First-principles data

monoclinic CdMnPI (Cm), +2% isotropic strain within the (001) plane by LDA → volume 24 Å³ per atom
cubic SrTiO3 (Pm-3m) by HSE06 → calculated band gap 3.3 eV; vs experiment: band gap = 3.2 eV (cubic perovskite)
Ti4C3N (R-3m), -0.75% biaxial strain in the (0001) plane by rSCAN → density of states within about 0.2 eV of the Fermi level 0.201 states/eV per atom
rhombohedral GaAl3O6 (R3) by mBJ → calculated band gap 6.7 eV; vs experiment: GaAl3O6 (alloy, R-3c): band gap = 7.88 eV (film, XPS energy-loss onset)